Within TASK, ScGaO3 (space group P63cm) is found to have a calculated smallest vertical gap minus fundamental gap at the TASK level of 0.07 eV. Within r2SCAN, CoNbO4 (space group C2/m) is found to have a κL along the highest-κ direction at 300 K (r2SCAN, BTE) of 31.18 W/m-K. LaB2C2 (space group P4/mbm) was studied in r2SCAN, where its r2SCAN resistivity of a square wire of width 8 nm at 300 K, including any spin-orbit correction equals 29.2 μΩ cm, its τ_Drude (300 K, r2SCAN, SOC-corrected where applicable) equals 15.4 fs, its electrical resistivity due to phonon scattering at 77 K in the Ziman approximation, using r2SCAN with any correction for spin-orbit interaction equals 1.21 μΩ cm, its unscreened plasma frequency (r2SCAN, spin-orbit corrected where applicable) equals 4.70 eV, its relative increase in electron-phonon resistivity with temperature at 300 K in r²SCAN (spin-orbit correction included, if any) equals 0.481 % per K and its resistivity anisotropy ρ_max/ρ_min (r2SCAN, with any spin-orbit correction) equals 2.14. Ag2CaGeS4 (space group P-42m) was studied in r2SCAN, where its volumetric mass density equals 3.92 g/cc, its energy relative to competing phases equals 92 meV/atom and its cohesive energy per atom equals 3.70 eV/atom. Ti3Cr5Li4O16 (space group P2/m) was studied in r2SCAN+U, quasi-harmonic to first order, where its directionally averaged coefficient of linear thermal expansion αL at 300 K from r2SCAN+U equals 9.4 ×10⁻⁶ K⁻¹, its r²SCAN+U average coefficient of linear thermal expansion between 300 and 1000 K equals 11.4 ×10⁻⁶ K⁻¹, its r2SCAN+U Grüneisen parameter γ at 300 K equals 1.266 and its αK_T at 300 K from r²SCAN+U equals 3.78 MPa/K. Nb2SnZnO8 (space group C2/c) was studied in r2SCAN, where its G equals 71 GPa and its E equals 187 GPa. Sc4Rh (space group I4/m) was studied in r2SCAN+rVV10, where its ωp,mid/ωp,max (principal values) equals 0.59, its solar absorptivity of a planar surface equals 45 %, its daylight transmittance at a film thickness of 10 nm equals 34 %, its localized surface plasmon resonance quality factor −ε1/ε2 at 633 nm equals 0.22, its reflectance R at λ = 633 nm equals 52 % and its polarization-dependent reflectance difference (633 nm) equals 11 points. Within r2SCAN, RhAs2 (rhodium diarsenide) (space group P21/c) is found to have a G of 92 GPa and an E of 228 GPa. Within r2SCAN, NaPb3 (space group Pm-3m) is found to have a net spin moment of 0.0 μB per atom. Zn3NiY3Ge2 (space group P-62m) was studied in r2SCAN, where its reflectance at a wavelength of 58.4 nm from time-dependent density functional theory equals 0.80 %, its reflectance at a wavelength of 30.4 nm from time-dependent density functional theory equals 1.54 %, its TD-DFT optical penetration depth δp at λ = 58.4 nm equals 38.5 nm and its TD-DFT optical penetration depth δp at λ = 30.4 nm equals 15.9 nm. Within anisotropic Eliashberg theory in PBEsol, Ti4MgN5 (space group Immm) is found to have a superconducting critical temperature Tc (anisotropic Migdal–Eliashberg) of 6.2 K. BiMnAlO5 (space group Pbam) was studied in Meep, on r2SCAN+U with the gap of HSE06, where its extinction ratio of the wire-grid polariser at a wavelength of 248 nm equals 21.7 dB and its 248 nm transmittance as a wire-grid polarizer equals 51 %. CdP2 (cadmium diphosphide) (space group P63/mmc) was studied in Boltzmann transport at a constant relaxation time (r2SCAN's bands fitted to HSE06's, with spin-orbit coupling), where its undoped Seebeck coefficient at 600 K equals -26 uV/K, its conductivity effective mass m*c at 600 K for an electron concentration of 10²¹ cm⁻³ equals 0.16 mₑ, its n-type Seebeck coefficient S (CRTA, n = 10²¹ cm⁻³, T = 600 K) equals -46 uV/K, its conductivity mass for p-type doping of 10²¹ cm⁻³ at 600 K equals 0.26 mₑ, its thermopower at 600 K for hole doping of 10²¹ cm⁻³ within the constant scattering time approximation equals 36.1 uV/K and its Fermi surface complexity factor at an electron concentration of 10²¹ cm⁻³ and 600 K equals 14.7. In4NiLa (space group Cmcm) was studied in r2SCAN, where its minimum over directions of the r2SCAN phonon-limited resistivity ρ at 300 K equals 16.98 μΩ cm. Within r2SCAN, SnBeP2 (space group I-42d) is found to have a κL along the highest-κ direction at 300 K (r2SCAN, BTE) of 36.96 W/m-K and an increase in κL from natural abundance to isotopically pure at 300 K in r2SCAN of 18.37 %. Within r2SCAN, the (012) surface of HfMoN2 (space group Pnma) is found to have a surface energy of 2.3 J/m^2. Within r2SCAN, CrMn2I4Br2 (space group C2/m) is found to have a ΔEf of -0.9 eV/atom. Within r2SCAN+rVV10, Hg2KCs3F9 (space group P-3m1) is found to have an ωp (E ∥ a) of 0.65 eV, an ωp (E ∥ b) of 0.65 eV, a plasma frequency ωp along c of 0.34 eV and an ωp (maximum over directions) of 0.65 eV. When Y2B3C2 (Cmmm) is measured, the volume is 12.16 Å³/atom (diffraction). Within optB86b-vdW, Y2B3C2 (space group Cmmm) is found to have an atomic volume of 12 Å³ per atom. Gd3As2Te (space group C2/m) (temperature: 300) was studied in r2SCAN (remark: without scattering by electrons or spins; metallic, and in good metals electrons carry most of the heat; the lattice part leaves out scattering by electrons, so may be too high), where its κL along the highest-κ direction at 300 K (r2SCAN, BTE) equals 9.92 W/m-K, its isotope-pure κph at T = 300 K, averaged over directions (BTE, r2SCAN) equals 9.42 W/m-K, its r2SCAN-BTE κl ∥ a at 300 K equals 9.67 W/m-K, its lattice thermal conductivity along the b axis at 300 K (BTE, r2SCAN) equals 8.62 W/m-K and its lattice thermal conductivity κL in the c direction at 300 K from the phonon BTE with the r2SCAN functional equals 9.70 W/m-K. Within r2SCAN, Ir2Ta2La (space group I4/mmm) is found to have a volumetric mass density of 13.85 g/cc, an energy relative to competing phases of -15 meV/atom, a cohesive energy per atom of 7.47 eV/atom and a DOS at EF of 0.64 per eV per atom. BaTl2Te2 (space group R-3m) was studied in r2SCAN+rVV10, where its bulk elastic modulus equals 25 GPa. Within r2SCAN, a (110)-oriented surface of Ca2Si5N8 (space group Cc) is found to have a surface energy of 1.9 J/m^2. Within r2SCAN with the gap of HSE06, with independent particles, OsCs3O4 (space group I4/mmm) is found to have an extinction coefficient κ of the film at a wavelength of 193 nm of 1.31, a film RI at 193 nm of 1.59 and a film thickness required to reach an optical density of 3 at 193 nm of 82 nm.